[PET-MAD-S 1.6 (machine-learned potential)] Ti4BiSb3 (space group R3): formation energy from the elements = -0.44 eV atom⁻¹
[HSE12s] Y8CSe3S4 (space group R-3m), neutral Y vacancy (next to 3 S and 3 Se), 32-atom cell: density of states N(E) averaged over approximately E_F ± 0.4 eV = 0.301 states/eV per atom
[HSE12] Heusler ScNi2Al, Zn_Ni defect, 1/16 substitution: density of states N(E) averaged over approximately E_F ± 0.4 eV = 0.374 states/eV per atom
[DFT (r2SCAN)] Zr2V3IrGa2 (space group Imm2) (remark: doubtful): ρ_calc = 8.443 g/cc, average nearest-neighbor distance ⟨d_NN⟩ = 2.676 Å, cell parameter a = 4.393 Å, lattice constant b = 4.568 Å, c = 13.07 Å, average nearest-neighbor distance around Zr (CN = 14) = 2.990 Å
[hybrid DFT (HSE06)] LaYO4 (space group Cm): calculated minimum vertical band gap = 5.587 eV
[DFT (r2SCAN)] yttrium tantalate (YTaO4) (space group I41/amd): formation energy from the elements = -3.46 eV atom⁻¹; vs lab value: YTaO4 (M' monoclinic, P2/c): formation enthalpy -2067 kJ/mol (powder, 298 K, oxide melt solution calorimetry with literature oxide enthalpies)
[DFT (PBEsol)] Zr3In2Al (space group P4/mmm): density of states N(E) averaged over approximately E_F ± 0.4 eV = 0.698 states/eV per atom
[optB88-vdW] Mg2YPt9 (space group P4/mmm), Cd_Mg defect, 1/4 substitution (remark: doubtful: it includes the strain energy of another functional's geometry): substitutional energy = 1.78 eV
[r²SCAN+rVV10] CaNiAsN(100) slab (space group P4/nmm), t_film = 5.5 Å: calculated electronic band gap = 0.00 eV
[HISS] NaRuBi2O6 (space group P21/c), (001) surface, 4.0 Å film (remark: not the ground state): net magnetization = 0.30 μ_B/atom
[DFT (PBEsol)] Ir7Cd (space group Immm): calculated electronic band gap = 0.00 eV
[DFT (r2SCAN)] MgHfN2 (space group I41/amd): cell parameter a = 4.406 Å, c = 9.118 Å
[DFT (PBEsol)] DyAl3, (111)-oriented film, thickness ≈ 7 Å, Sc substituted for the outermost Dy (remark: doubtful): spin polarization near the Fermi level = -45.92 %
[optB88-vdW] C40 niobium disilicide, Sc_Nb defect, 16.7% Sc substitution: density of states N(E) averaged over approximately E_F ± 0.4 eV = 0.284 states/eV per atom
[DD-RSH-CAM] copper tetraborate (CuB4O7) (space group Cmcm) (remark: doubtful): calculated largest spacing between adjacent energy levels near the Fermi level = 9.108 eV
[DFT (PBEsol)] MoN (space group P63/mmc), Ge substituting for Mo (site 1 of 2), 1 in 16: substitutional energy = 3.05 eV